* CrSn2 in P6222: HSE06 (remark: not the ground state) atomic volume 23.1 Å^3/atom; vs lab value: CrSn2 (Fddd): volume = 19.68 Å³/atom (diffraction)